At the PBE+D3(BJ) level, HfSSe in P3m1 (remark: without LO-TO splitting) shows a highest phonon wavenumber at q = 0 (without LO–TO splitting) of 304 cm⁻¹.
At the PBEsol level, CaCdSi2O6 in C2/c (on the lattice of CaZnSi2O6) (remark: without LO-TO splitting) shows a highest phonon wavenumber at q = 0 (without LO–TO splitting) of 1096 cm⁻¹.
At the PET-OMAD-S (machine-learned potential) level, CsGeI$_{2}$Br in #47 (+1% equibiaxial strain in (001)) (remark: without LO-TO splitting) shows a highest phonon wavenumber at q = 0 (without LO–TO splitting) of 137 cm⁻¹.
At the PET-OMat-S+D3(BJ) (machine-learned potential) level, β-GaSe ((0001)-plane biaxial strain: +1.6%, cell clamped out of plane) (remark: without LO-TO splitting) shows a highest phonon wavenumber at q = 0 (without LO–TO splitting) of 293 cm⁻¹. When unstrained GaSe (hexagonal layered (beta), P63/mmc) is measured, the highest zone-centre phonon is 306.4 cm⁻¹ (single crystal, Raman scattering).